Calculated properties

Calculations on the chromium vanadium oxide CrVO4 (space group No. 109) with WC yield a calculated electronic band gap of 0.00 eV. Experimentally, CrVO4 (phase II) has a band gap of 2.6 eV.
Calculations on langasite-type Sr3Al3Si2TaO14 with GGA-PBEsol yield a calculated electronic band gap of 4.66 eV.
With r²SCAN+rVV10, we obtain for CsLiCoF4 (space group P4/mmm) (at 3 GPa) a calculated electronic band gap of 0.00 eV.
Calculations on the magnesium zinc oxide MgZn3O4 (space group No. 215) (under uniaxial strain of +3% in the [001] direction, other dimensions fixed) with HSE yield a calculated electronic band gap of 2.81 eV. As measured, MgZn3O4 (alloy, P63mc) has a band gap of 3.83 eV (film, optical absorption).
Calculations on the lead germanide PbGe5 (space group No. 4) (+2% equibiaxial strain in (001)) with DFT-LDA yield a calculated electronic band gap of 0.00 eV.
Calculations on the barium zirconium titanium oxide Ba3ZrTi2O9 (space group No. 25) (at 4 GPa) with RPBE yield a calculated electronic band gap of 2.21 eV.
Calculations on Ge3C (space group No. 156) (+1.6% biaxial strain in (0001), no Poisson relaxation) with DFT-LDA yield a calculated electronic band gap of 0.00 eV.
Calculations on the silver scandium oxide AgScO2 (space group No. 141) with LDA (VWN) yield a calculated electronic band gap of 0.25 eV. When AgScO2 (R-3m) is measured, the optical gap is 3.8 eV (powder, diffuse reflectance).
With GGA-PBEsol, we obtain for SnGeSSe (space group No. 6) (+2% equibiaxial strain in (001)) a calculated electronic band gap of 0.78 eV.
With HSE06@PBE, we obtain for HgZn5Te6 (space group Pm) a calculated electronic band gap of 1.56 eV.
With HSE06@PBE, we obtain for the magnesium zinc telluride MgZnTe2 (space group No. 156) a calculated electronic band gap of 1.97 eV.
Calculations on NaTi2CP (space group No. 99) with HSE yield a calculated electronic band gap of 0.00 eV.
With HSE06@PBE, we obtain for LaYAl2O6 (space group P4/mmm) a calculated electronic band gap of 4.93 eV.
Calculations on chalcopyrite CdGeP2 (space group I-42d) (+1.5% uniaxial strain along [100], other dimensions held) with HSE06@PBE yield a calculated electronic band gap of 1.43 eV. Experiment gives CdGeP2 (chalcopyrite, I-42d) a band gap of 1.8 eV (77 K, direct, band-band peak, E parallel to c, undoped, photoluminescence).
Calculations on NaYCdN2 (space group P-4m2) with TPSS (remark: doubtful: so small a gap may close between the k-points) yield a calculated electronic band gap of 0.03 eV.
Calculations on Ga2AsBi (space group No. 115) (-2.25% equibiaxial strain in (110)) with AM05 yield a calculated electronic band gap of 0.00 eV.
Calculations on CuPt-ordered Ga2PAs (space group R3m) with DFT-LDA yield a calculated electronic band gap of 0.56 eV. In the lab, Ga2PAs (alloy, F-43m) shows a band gap of 2.0 eV (300 K).
With r²SCAN, we obtain for the barium rhodium tantalum oxide Ba3RhTaO7 (space group No. 107) a calculated electronic band gap of 0.00 eV.
With PBE0@PBE, we obtain for chalcopyrite-type ZnSnP2 a calculated electronic band gap of 2.22 eV. Measurements on it find a band gap of 1.45 eV (chalcopyrite).
With mBJ, we obtain for wurtzite AlP (space group No. 186) a calculated electronic band gap of 2.71 eV. Experimentally, AlP (zincblende, F-43m) has a band gap of 2.45 eV (298 K, indirect).
With GGA-PBEsol, we obtain for rock-salt PbTe (space group Fm-3m) a calculated electronic band gap of 0.65 eV. Experiment gives PbTe (Fm-3m) a band gap of 0.31 eV (cubic, 298 K).
Calculations on the indium gallium nitride InGa2N3 (space group No. 44) with HSE03 yield a calculated electronic band gap of 1.45 eV.
With GGA-PBE, we obtain for the lead lanthanum niobium oxide Pb2LaNbO6 (space group No. 25) a calculated electronic band gap of 1.81 eV.
Calculations on 2H-ZnSe (+0.5% [0001] uniaxial strain) with GGA-PBEsol yield a calculated electronic band gap of 1.26 eV. When unstrained ZnSe (wurtzite, P63mc) is measured, the band gap is 2.8 eV.
Calculations on the potassium tantalum niobium oxide K2TaNbO6 (space group No. 225) with GW (G0W0@PBEsol) yield a calculated electronic band gap of 3.02 eV. When KTa0.5Nb0.5O3 (alloy) is measured, the band gap is 3.6 eV.
Calculations on the thallium niobium selenide Tl3NbSe4 (space group No. 217) with GW (G0W0@PBE) yield a calculated electronic band gap of 2.59 eV.
Calculations on the tungsten palladium germanide WPdGe (space group No. 189) with DFT-LDA yield a calculated electronic band gap of 0.00 eV.
With GGA-PBE, we obtain for TaTiRe2 (space group P2/m) (-0.5% biaxial strain in the (001) plane) a calculated electronic band gap of 0.00 eV.
Calculations on Sc2Ti2O7 (space group C2/m) (-0.75% biaxial strain in the (010) plane) with GGA-PBEsol yield a calculated electronic band gap of 3.62 eV.
With r²SCAN, we obtain for intermetallic YAg2 (space group No. 139) (+0.75% shear, axes [110] and [001]) a calculated electronic band gap of 0.00 eV.
Calculations on the tungsten molybdenum sulfide WMoS4 (space group No. 187) (-1.2% [11-20] uniaxial strain) with GW (G0W0@PBE) yield a calculated electronic band gap of 1.16 eV. Experiment gives unstrained WMoS4 (alloy, P63/mmc) a band gap of 1.4 eV (photoluminescence at ambient conditions).
With HSE06@PBE, we obtain for Mg2Zn2OF6 (space group No. 59) a calculated electronic band gap of 5.96 eV.